Task: estimate the HSE06 result for Zn2GaO2N (Cmc21).
Answer: calculated band gap Eg 2.67 eV

Q: What does r2SCANh give for AgCd2AlS4 (I-42m)?
A: The calculated band gap Eg is 2.46 eV.

In the lab, BaS3 (P-421m) shows a band gap of 2.51 eV (nanostructure, diffuse reflectance).
Task: estimate the an optimally tuned hybrid with spin-orbit coupling result for BaS3 (P-421m).
Answer: calculated band gap Eg 2.94 eV

Q: What does HSE06 give for Rb2TiTeO6 (Fm-3m)?
A: The calculated band gap Eg is 2.63 eV.

Q: What does r2SCANh give for Cu8Ge8O7N8S (Cm)?
A: The calculated band gap Eg is 2.08 eV.

Experimentally, Ga2Te3 (F-43m) has a band gap of 1.1 eV (298 K).
Task: estimate the HSE06 result for Ga2Te3 (Imm2).
Answer: calculated band gap Eg 0.95 eV

Task: estimate the HSE06 result for Li2HgSiSe4 (I-42m).
Answer: calculated band gap Eg 2.27 eV

Q: What does HSE06 give for LaGaTe2 (P21/m)?
A: The calculated band gap Eg is 1.52 eV.

In experiments on RuAsS (P21/c), the optical gap is 1.2 eV (arsenopyrite type, 298 K, approximate, diffuse reflectance).
Task: estimate the QSGW result for ruarsite (RuAsS).
Answer: calculated band gap Eg 1.35 eV

Q: What does G0W0 with spin-orbit coupling give for CaSnBr4 (C2/m)?
A: The calculated band gap Eg is 4.17 eV.

Q: What does HSE06 give for Al4SbAs3 (P-43m)?
A: The calculated band gap Eg is 1.36 eV.

Task: estimate the G0W0 with spin-orbit coupling result for InSe2 (C2/m).
Answer: calculated band gap Eg 1.02 eV

Q: What does r2SCAN give for Hf10Ga3Sb3 (Fmm2)?
A: The calculated band gap Eg is 0.00 eV.

Task: estimate the HSE06 result for Mg2O(SO4) (C2/m).
Answer: calculated band gap Eg 6.51 eV

Task: estimate the HSE06 result for BiCuTe2 (P3m1).
Answer: calculated band gap Eg 1.05 eV

Q: What does an optimally tuned hybrid with spin-orbit coupling give for double perovskite Cs2NaInF6?
A: The calculated band gap Eg is 10.55 eV.

Q: What does r2SCAN+rVV10 give for CaNi2Zn3 (P6/mmm)?
A: The calculated band gap Eg is 0.00 eV.

Q: What does HSE06 give for Bi7MoSi8O28 (P1)?
A: The calculated band gap Eg is 3.08 eV.

Task: estimate the HSE06 result for Rb4CuSi2O7 (P-1).
Answer: calculated band gap Eg 3.81 eV

Q: What does DD-RSH-CAM with spin-orbit coupling give for AsSe2 (C2)?
A: The calculated band gap Eg is 1.79 eV.

Q: What does r2SCAN+rVV10 give for Ta2Se3 (P21/m) (spin-unpolarized)?
A: The calculated band gap Eg is 0.00 eV.

Task: estimate the r2SCAN result for LiSr24Ca7O32 (R3m).
Answer: calculated band gap Eg 0.00 eV

Q: What does HSE06 give for In2TeS2 (I41md)?
A: The calculated band gap Eg is 2.50 eV.

Q: What does r2SCAN give for Sc4NiGe8 (Pmm2)?
A: The calculated band gap Eg is 0.00 eV.

Task: estimate the HSEsol result for Rb16K7Rh8SnCl48 (Cm).
Answer: calculated band gap Eg 2.59 eV

Task: estimate the HSE06 result for K2CuTaS4 (Fddd).
Answer: calculated band gap Eg 3.41 eV

Task: estimate the HSE06+D3 result for BaCdSbF (P4/nmm).
Answer: calculated band gap Eg 0.87 eV

Task: estimate the r2SCAN+rVV10 result for LaCuSe2 (P21/c).
Answer: calculated band gap Eg 1.17 eV

Task: estimate the GW (G0W0@r2SCAN) result for Sc4C3 (I-43d) (start: r²SCAN).
Answer: calculated band gap Eg 1.04 eV

Q: What does HSE06 give for Sr2ZrSn(BO3)4 (R-3)?
A: The calculated band gap Eg is 5.83 eV.

Task: estimate the r2SCANh result for In31SnN32 (Pm-3m).
Answer: calculated band gap Eg 0.00 eV

Task: estimate the HSE06 result for Pb4(CO3)Br6·H2O (P21/m).
Answer: calculated band gap Eg 3.89 eV